First-principles data

Formula, Space group, System, Method, Remark, Result, lab value
MnFe2Sn3, Cmmm, -, mBEEF, -, net spin moment 1.2 Bohr magnetons per atom, -
HfTi3Zr4N2, Fmmm, -, PBEsol, -, B0 152 GPa, -
TaTe4, P4/mcc, +3.38% shear strain between [110] and [001], r2SCAN, -, lowest zone-center optical phonon frequency (negative if imaginary) 47.90 1/cm, -
ordered GaP0.4As0.6, I-4m2, -, vdW-DF2, -, average volume per atom 24 Å^3/atom, -
VTaGe4, C2/m, at a pressure of 20 GPa, r2SCAN+SOC, -, average volume per atom 14 Å^3/atom, -
MoO3, P63, -, HSE06, -, calculated energy band gap 3.7 eV, "MoO3 (α, orthorhombic): band gap 3.0 eV (bulk, approximate value)"
SeOF2, P21/m, at 3 GPa, rVV10, -, average volume per atom 14 Å^3/atom, SeOF2 (Pca21) at ambient pressure: volume 16.44 Å³/atom (diffraction)
WCo3In2, P4/mmm, -, LAK, -, electronic DOS in a window of about ±0.2 eV centered on the Fermi energy 0.828 states/eV per atom, -
MgSO4, Pmn21, -, r2SCAN+D4, doubtful: it includes the strain energy of another functional's geometry, ΔEf -2.2 eV atom⁻¹, MgSO4 (orthorhombic): formation enthalpy -1284.9 kJ/mol (298 K)
defect chalcopyrite ZnGa2Se4, -, -, r2SCAN+D3(BJ), -, ΔEf -0.8 eV atom⁻¹, -
VNi2Si2, I4/mmm, -, HSE12s, -, net spin moment 0.4 Bohr magnetons per atom, -
Y3Sc2AlN6, Cmmm, -, HSE06, -, ΔEf -1.7 eV atom⁻¹, -
YLuO3, Pnma, -, HSE06, -, calculated energy band gap 6.1 eV, -
HfSiC2, Pmc21, -2.4% biaxial strain in the (001) plane, AM05, -, average volume per atom 12 Å^3/atom, -
ordered KBr0.2I0.8, I4/mmm, -, PBEsol, -, Debye characteristic temperature from elastic data 137.3 K, -
ZrNiCuSi2, I-4m2, -, SevenNet-0 (machine-learned potential), -, average volume per atom 14 Å^3/atom, -
LaYCuZn, F-43m, on the lattice of LaYAgZn, HSE06, -, electronic DOS in a window of about ±0.2 eV centered on the Fermi energy 0.697 states/eV per atom; ⟨vF⟩ 4.417 10⁵ m/s, -
CaPb4Se5, I4/m, -, r2SCAN, -, ε∞ (isotropic average) 12.95; directionally averaged long-wavelength refractive index 3.599, -
Hf2VIrO8, Cmm2, -, LDA, doubtful: it includes the strain energy of another functional's geometry, ΔEf -3.0 eV atom⁻¹, -
Mn2Ni3Cu, P4/mmm, -, BEEF-vdW, -, electronic DOS in a window of about ±0.4 eV centered on the Fermi energy 0.954 states/eV per atom; maximum site-projected spin moment 3.152 Bohr magnetons, -
RbAu3Te2, P-3m1, -, HSE06, -, effective mass of electrons 0.48 mₑ, -
iridarsenite (IrAs2), -, -, r2SCAN, -, calculated energy band gap 0.9 eV, "optical gap 1.0 eV (298 K, approximate)"
CdBe3Te4, Pmm2, -, v2-sregTM, doubtful, hole effective mass mh* harmonically averaged over directions 0.373 mₑ, -
MgPb2SnSe2S2, P2/m, -, r2SCAN, -, mean interatomic distance between sulfur and its 6 nearest neighbouring atoms 2.943 Å; mean interatomic distance between selenium and its 6 nearest neighbouring atoms 2.943 Å, -